First-principles data

LDA gives a sheet of BiSb5Te9 in Cm (2 layers) an electron effective mass of 0.08 m0.
PBEsol gives VCoSi(110) in F-43m (7.7-Å-thick slab) (remark: doubtful: it includes the strain energy of another functional's geometry) a surface energy per unit area of 3.09 J m⁻².
HSE06@PBE predicts that diamond cubic silicon(110) in Fd-3m (slab thickness 7.7 Å, H-passivated) has a calculated lowest direct bandgap of 1.858 eV. Experimentally, bulk Si (Fd-3m) has a smallest direct gap of 3.4 eV (298 K, at Γ).
HSE06 predicts that a sheet of GeSe has a calculated largest spacing between adjacent energy levels near the Fermi level of 1.634 eV and a calculated energy separation between the highest filled and lowest empty states of 1.634 eV.
PBEsol predicts that ordered Ge0.5Si0.5O2(110) in I4_1md (4.3-Å-thick slab) has an electron affinity (EA) of 5.47 eV.
MEAM (force field) predicts that MoSi2-type FeAl2 has a volume of 13.8 Å³ per atom.
LAK predicts that PdPtSiGe in Pmc2_1 has a DOS near EF (about ±0.4 eV) of 0.250 states/eV per atom.
PBE+D3(BJ) gives zinc-blende cadmium selenide a max. Γ phonon freq. (computed cell) of 184.8 cm⁻¹.
PBEsol gives the neutral point defect Vac_Hf (site 2 of 2) in ordered Hf0.75Zr0.25O2 in P-4m2 (48-site supercell) a mean radial shift ⟨Δr⟩ of the defect's first neighbours (negative if inward) of 0.091 Å and a largest displacement of a host atom of 0.181 Å.
RPBE gives ScInO3(0001) in R-3 (14.2-Å-thick slab) (remark: doubtful: it includes the strain energy of another functional's geometry) a surface energy per unit area of 1.11 J m⁻².
r²SCAN gives the (010) surface of Ni2Ge in Pnma (5.8 Å film) a DOS near EF (about ±0.2 eV) of 0.713 states/eV per atom.
PBE gives tetragonal tungsten disilicide(101) in I4/mmm (11.9-Å-thick slab) (remark: doubtful: it includes the strain energy of another functional's geometry) a surface energy per unit area of 2.18 J m⁻².
PBEsol predicts that Ti2NbN3(001) in Immm (13.6-Å-thick slab) has a surface energy per unit area of 2.78 J m⁻².
PBEsol predicts that a slab cut parallel to the (110) plane of gallium arsenide (thickness ≈ 8 Å, N substituted for the outermost As) has an ionization potential (IP) of 4.97 eV.
r²SCAN predicts that Al2B4P3N3 in C2 has a ρ of 3.072 g/cc, a mean nearest-neighbour (NN) spacing of 1.733 Å, a lattice parameter a of 4.133 Å, a length of lattice vector b of 14.81 Å, a c-axis lattice parameter of 4.129 Å and a conventional unit cell angle β of 96.81 degrees.
PBEsol gives tantalum pentoxide(010) in Pmmn (19.7-Å-thick slab) (remark: doubtful: it includes the strain energy of another functional's geometry) a surface energy per unit area of 0.80 J m⁻².
PBE gives a neutral O vacancy (next to 2 Al and 1 Ga) in InGa2AlO6 in Cm (30-atom cell, from the pure elements) an E_form of 4.47 eV.
PBE gives Cd3SSeTe in Cm an arithmetic mean of the Voigt and Reuss shear moduli of 14.99 GPa, a Young's modulus (Voigt–Reuss–Hill average) of 40.37 GPa, a VRH Poisson's ratio of 0.346, a polycrystalline longitudinal elastic wave velocity vl of 3.491 km/s and a polycrystalline transverse sound velocity of 1.693 km/s.
PET-MAD-S 1.6+D3(BJ) (machine-learned potential) gives Cd4SSeTe2 in Pmm2 a volume of 30.4 Å³ per atom.
HSE06@PBE gives the (110) surface of zinc-blende SiGe in F-43m (5.9 Å film, hydrogen-capped) an electron affinity (EA) of 2.90 eV.
LDA gives tausonite (strontium titanate) a static relative permittivity of 598.0. In the lab, it shows a static permittivity of 310 (cubic).
PBE predicts that the point defect Cl_S in a sheet of WSSe (on 1 of 12 sublattice sites) has a lattice parameter a of 3.261 Å, a distance between the outermost atomic planes of 3.325 Å, a mean distance between the dopant and its 3 nearest neighbours of 2.524 Å and a ΔA_atom/A_atom of 0.535 %.
MACE-MPA-0 (machine-learned potential) gives CaNiH3 in Pm-3m a volume of 8.9 Å³ per atom. Measurements on it find a volume of 8.96 Å³/atom (diffraction).
PBE+D3(BJ) predicts that a sheet of Bi2Sb2Se3STe2 in Pm (2 layers) has an electron effective mass of 0.11 m0.
PBEsol gives double perovskite Ba2ScNbO6 in Fm-3m a lattice parameter a of 8.187 Å. When it is measured, a = 8.234 Å (X-ray powder diffraction).
MS2 gives a neutral Sn vacancy (site 2 of 4) in Sn4Ge7Si in P3m1 (36-atom cell, from the pure elements) (remark: doubtful: it includes the strain energy of another functional's geometry) an E_form of 2.15 eV.
PBE predicts that the (010) surface of HfZrO4 in P21/m (5.4 Å film) has an ionization potential (IP) of 6.55 eV.
r²SCAN gives zirconium silicate(110) in F-43m (5.8-Å-thick slab) (remark: doubtful: it includes the strain energy of another functional's geometry) a surface energy per unit area of 1.49 J m⁻².
r²SCAN predicts that the (010) surface of WSiGe in Pmmn (16.0 Å film) has a work function of 4.58 eV.
PBEsol gives a slab cut parallel to the (111) plane of ThTl3 (around 11 Å in thickness) a lattice parameter a of 6.709 Å, a mean nearest-neighbour (NN) spacing of 3.251 Å and a distance between the outermost atomic planes of 8.556 Å.
r²SCAN+D3(BJ) gives a free-standing 2D crystal of HfSSe in P2/m (1L nanosheet) a direction-averaged hole mass mh (harmonic mean) of 0.208 m0.
PBE predicts that CoNiSi(110) in F-43m (3.8-Å-thick slab) has a DOS near EF (about ±0.2 eV) of 1.437 states/eV per atom, a DOS spin polarization near EF of -45.49 % and a largest single-site spin moment (m_max) of 1.171 Bohr magnetons.